First-principles data

[HSE06+D3] monoclinic HfTiS3Se (space group Pm), biaxial ε_∥ = +0.5%, (100) plane: cell volume per atom = 21.9 A^3/atom
[r²SCAN] monoclinic Ag2ZnSiSSe3 (space group Cm): cell volume per atom = 23.2 A^3/atom
[GGA-PBEsol] trigonal KCoGaF6 (space group P312): cell volume per atom = 15.2 A^3/atom
[PET-OMAD-S (machine-learned potential)] monoclinic SrCaN4 (space group C2), under an applied pressure of 4 GPa: cell volume per atom = 13.0 A^3/atom
[r2SCAN+rVV10] hexagonal AlB2N3 (space group P-6m2): cell volume per atom = 10.5 A^3/atom
[r2SCAN+D3(BJ)] monoclinic BiSbSe4 (space group C2/m) (remark: doubtful: it relaxed to a cell whose proportions differ from the given one's by over 8%): cell volume per atom = 27.2 A^3/atom
[vdW-DF-C09] rhombohedral NaScSn2O6 (space group R3): cell volume per atom = 12.4 A^3/atom
[GGA-PBEsol] hexagonal Ru6Ge2Si (space group P-62m): cell volume per atom = 13.4 A^3/atom
[Vashishta (force field)] 33R-SiC, biaxial ε_∥ = +2.4%, (10-10) plane: cell volume per atom = 10.6 A^3/atom; vs measured: unstrained SiC (P3m1): volume 10.33 Å³/atom (diffraction)
[PET-OMat-S (machine-learned potential)] Zr5MnRh4 (space group P4/mmm): cell volume per atom = 17.5 A^3/atom
[SCAN+rVV10] cubic NiCo (space group Pm-3m): cell volume per atom = 10.9 A^3/atom
[GGA-PBEsol] triclinic NbZrW2C4 (space group P-1): cell volume per atom = 10.9 A^3/atom
[r2SCAN+rVV10] orthorhombic Sr4In2Zn6Sn3Ge5 (space group Fmm2), biaxial ε_∥ = +1.5%, (001) plane: cell volume per atom = 23.3 A^3/atom
[WC] CaBF5 (space group Pmn21): cell volume per atom = 10.6 A^3/atom
[MACE-MPA-0 (machine-learned potential)] monoclinic In5Te6 (space group C2/m): cell volume per atom = 31.8 A^3/atom
[GGA-PBEsol] rhombohedral perovskite LaNiO3, biaxial ε_∥ = +3%, (0001) plane: cell volume per atom = 11.3 A^3/atom; vs measured: unstrained LaNiO3 (R-3c): volume 11.25 Å³/atom (diffraction)
[BEEF-vdW] tetragonal La2HfRh4Si3 (space group P-4m2): cell volume per atom = 18.8 A^3/atom
[GGA-PBEsol] trigonal Ta2Ru7Co (space group P3m1): cell volume per atom = 13.9 A^3/atom
[vdW-DF-C09] hexagonal MnI3 (space group P63/mcm): cell volume per atom = 32.0 A^3/atom
[GGA-PBEsol] monoclinic Zn3Mg3Se2Te4 (space group Cm): cell volume per atom = 28.4 A^3/atom
[SCAN] hexagonal Bi2CN2O2 (space group P63/mmc): cell volume per atom = 15.6 A^3/atom
[r2SCAN+D3(BJ)] orthorhombic HRhS2 (space group Pmn21), biaxial ε_∥ = -0.8%, (010) plane: cell volume per atom = 15.5 A^3/atom
[SG4] tetragonal Mg2TiPb (space group P4/mmm): cell volume per atom = 20.2 A^3/atom
[PET-MAD-S 1.6 (machine-learned potential)] rhombohedral Li5HF4 (space group R-3m): cell volume per atom = 8.0 A^3/atom